Calculated properties

## BVSi2 in R3m, at a pressure of 2 GPa
PBE results
cell volume per atom: 12.3 Å^3/atom

## C in Fd-3m, (110) in-plane biaxial strain of +1%
GFN1-xTB (tight binding) results
cell volume per atom: 5.7 Å^3/atom
experiment: unstrained C (Fd-3m): volume = 5.67 Å³/atom (diffraction)